Calculated properties

Calculations on GeSi3O8 in C2/m with MACE-MPA-0 (machine-learned potential) yield a volume of 8.5 A^3/atom.

With rVV10, we obtain for MoSeTe in No. 160 a volume of 23.9 A^3/atom.

Calculations on ordered Ta₀.₇₅Nb₀.₂₅S₂ in No. 25 with PBE+D3(BJ) yield a volume of 18.3 A^3/atom.

Calculations on Li₂MgZrO₄ in No. 119 (uniaxial strain ∥ [001]: -0.8%) with GGA-PBEsol yield a volume of 9.8 A^3/atom.

Calculations on La2GaInO6 in P4/mmm with MACE-MPA-0 (machine-learned potential) yield a volume of 13.2 A^3/atom.

With GGA-PBEsol, we obtain for Ru₂CoCu in No. 47 (+1.5% (001) biaxial strain) (remark: doubtful) a volume of 12.3 A^3/atom.

Calculations on NiAl₂O₄ in No. 227 (uniaxial strain ∥ [110]: -1.5%) with GGA-PBEsol yield a volume of 9.3 A^3/atom.

With GGA-PBE, we obtain for TiVO₄ in No. 119 (uniaxial strain ∥ [001]: +0.5%) a volume of 11.4 A^3/atom.

With PBE+D3(BJ), we obtain for WMoP₂I₂ in No. 187 (at 8 GPa) a volume of 18.0 A^3/atom.

Calculations on Mg₂GeSiN₄ in No. 7 with PBE+D3 yield a volume of 11.5 A^3/atom.

Calculations on cinnabar-type CdTe with MACE-MPA-0+D3(BJ) (machine-learned potential) yield a volume of 30.7 A^3/atom. In the lab, CdTe (F-43m) shows a volume of 34.01 Å³/atom (diffraction).

Calculations on L12-ordered Cu₃Ag (+1% (001) biaxial strain) with GGA-PBEsol yield a volume of 12.8 A^3/atom.

Calculations on B₂NP in No. 160 (-0.8% (0001) biaxial strain) with PET-OMAD-S (machine-learned potential) yield a volume of 8.6 A^3/atom.

With GGA-PBEsol, we obtain for columbite-type SnO₂ (remark: doubtful) a volume of 11.9 A^3/atom. Experiment gives SnO2 (P42/mnm) a volume of 11.92 Å³/atom (diffraction).

Calculations on Ge₇C in No. 156 with PET-OMAD-S (machine-learned potential) yield a volume of 19.9 A^3/atom.

With AM05, we obtain for Mn in No. 225 a volume of 10.3 A^3/atom. Experiment gives Mn (I-43m) a volume of 12.20 Å³/atom (diffraction).

Calculations on CrCS in Pmn21 (+1.6% biaxial strain in the (001) plane) with GGA-PBEsol yield a volume of 11.0 A^3/atom.

Calculations on ordered In₀.₂₅Ga₀.₇₅Se in No. 8 (uniaxial strain ∥ [100]: +2.25%) with PBE+D3(BJ) yield a volume of 26.2 A^3/atom.

Calculations on Al3PAsSb in Imm2 with MACE-MPA-0 (machine-learned potential) yield a volume of 24.2 A^3/atom.

With MACE-MPA-0 (machine-learned potential), we obtain for MnCoPt₂ in No. 47 a volume of 14.1 A^3/atom.

Calculations on Pd₂Pb₃ in No. 164 with GGA-PBEsol yield a volume of 23.1 A^3/atom.

Calculations on Ca2BiNbO6 in P4/mmm with GGA-PBE yield a volume of 15.2 A^3/atom.

Calculations on La₄Rh₃ in No. 220 (+0.5% (110) biaxial strain) with r²SCAN yield a volume of 26.0 A^3/atom. In experiments on unstrained La4Rh3 (I-43d), the volume is 25.70 Å³/atom (diffraction).

Calculations on ordered MoS₀.₇₅Se₁.₂₅ in No. 156 (P3m1 site ordering, fraction of unlike pairs = 10%) with PBE+D3(BJ) yield a volume of 18.8 A^3/atom.